Computed values

## HfVS₄ in C2/m
PBE+D3(BJ) results
electronic density of states near the Fermi level (within about 0.2 eV): 0.473 states/eV per atom
near-EF spin polarization: 83.59 %
max. atomic spin moment ms: 0.930 Bohr magnetons

## Fe₃Co₂Ni in P4/mmm
PBEsol results
electronic density of states near the Fermi level (within about 0.4 eV): 1.025 states/eV per atom
near-EF spin polarization: -68.75 %
max. atomic spin moment ms: 2.787 Bohr magnetons

## WSeTe in P3̄m1, freestanding sheet, 3 layers thick
GLLB-SC results
effective mass of electrons: 0.36 m₀

## GaAlN₂ in P3m1, (112̄0) slab, slab thickness = 9.5 Å
PBEsol+D3(BJ) results
conduction band minimum below the vacuum level: 3.63 eV

## VReS₄, freestanding sheet
PBE results
conduction band minimum below the vacuum level: 4.48 eV

## fcc metallic silver, (111) slab, slab thickness = 4.8 Å
PBEsol results
electronic density of states near the Fermi level (within about 0.2 eV): 0.305 states/eV per atom

## PdPb₂ in I4/mcm, substitutional silver impurity at the palladium site (Ag_Pd), 1/8 substitution
r2SCAN results
electronic density of states near the Fermi level (within about 0.4 eV): 0.443 states/eV per atom

## InGa₂Al₃N₆ in P3m1, substitutional germanium impurity at the gallium site (Ge_Ga) (site 1 of 2), 1/6 substitution
LDA results
remark: doubtful
total spin magnetic moment of the cell: 0.000 Bohr magnetons
max. atomic spin moment ms: 0.000 Bohr magnetons

## Li₂CdZnP₂ in R3m, neutral phosphorus vacancy defect (Vac_P) (next to 3 Cd, 4 Li and 1 Zn), calculated in a cell of 24 atoms
PBE results
mean outward relaxation of the nearest neighbours around the defect: -0.040 Å
maximum atomic displacement in the host lattice: 0.240 Å

## BaZn2As2, (101) film, about 8 Å thick (on the ordered crystal's own axes)
r2SCAN+D4 results
calculated direct band gap: 0.992 eV

## Li₂TaNbO₆ in I4mm
PBEsol results
ω_max(Γ) of the simulation cell: 956.5 cm^-1

## Hf₃Ge₂ in P4/mbm, substitutional tin impurity at the germanium site (Sn_Ge), 1/12 substitution
LAK results
remark: doubtful: it includes the strain energy of another functional's geometry
substitution energy: 1.44 eV

## TaZnB₄ in Pmmm, substitutional gallium impurity at the zinc site (Ga_Zn), 1/4 substitution
PBE results
unit-cell parameter a: 3.066 Å
unit cell dimension b: 3.351 Å
lattice constant c: 5.351 Å
average distance from the impurity site to the 12 nearest atoms: 2.427 Å
ΔV/V (per-atom volumes): 0.196 %

## NbWCN in P3m1, (112̄0) slab, slab thickness = 4.4 Å
PET-OMat-S (machine-learned potential) results
surface energy γ: 3.01 J/m²

## BaPbZr₂O₆ in Pmm2, neutral oxygen vacancy defect (Vac_O) (6-fold site), supercell size: 30 atoms, reference: pure elements
SevenNet-0 (machine-learned potential) results
E_form: 5.54 eV

## FeCo₂Ni₃ in P4mm, (110) slab, slab thickness = 3.5 Å
r2SCAN results
magnetic moment per atom: 1.58 μB/atom

## HfTa2NbC4 in I4/mmm, neutral Nb-on-Ta antisite, 32-atom cell, from the pure elements
PBEsol results
E_form: 0.08 eV

## TaMoCN in P3m1
PBE results
unit-cell parameter a: 2.948 Å
lattice constant c: 11.48 Å

## InAlPSb in P3m1, (112̄0) slab, slab thickness = 8.5 Å
PBE+D3(BJ) results
remark: doubtful: it includes the strain energy of another functional's geometry
surface energy γ: 0.42 J/m²

## HfNiSi in I4̄m2, neutral interstitial nickel (Niᵢ), (001) biaxial strain ε = -0.75% (indexed on the ordered crystal's axes), 24 atoms per cell, elemental reference states
MACE-MPA-0 (machine-learned potential) results
E_form: 0.04 eV

## anatase-type SnO2 in I41/amd
PBE results
Hill-averaged shear modulus GH: 48.99 GPa
Hill Young's modulus EH: 131.6 GPa
elastic stiffness coefficient c11: 263.1 GPa
elastic stiffness coefficient c12: 63.50 GPa
elastic stiffness coefficient c13: 104.2 GPa
elastic stiffness coefficient c33: 188.7 GPa
measured: SnO2 (P42/mnm): shear modulus = 101.7 GPa, Young's modulus = 236 GPa (298 K)

## NaLi₃S₂ in Fd3̄m
r2SCAN results
unit-cell parameter a: 11.72 Å

## Sb2Se3 in Pnma, sheet, 1 layer
LDA results
ionization potential (IP): 5.31 eV
measured: Sb2Se3 (orthorhombic, Pbnm setting, Pnma): ionisation energy = 5.13 eV ((100) face, XPS valence band edge and secondary electron cut-off)

## PtTe₂ (platinum ditelluride), freestanding sheet
PBEsol results
ionization potential (IP): 4.80 eV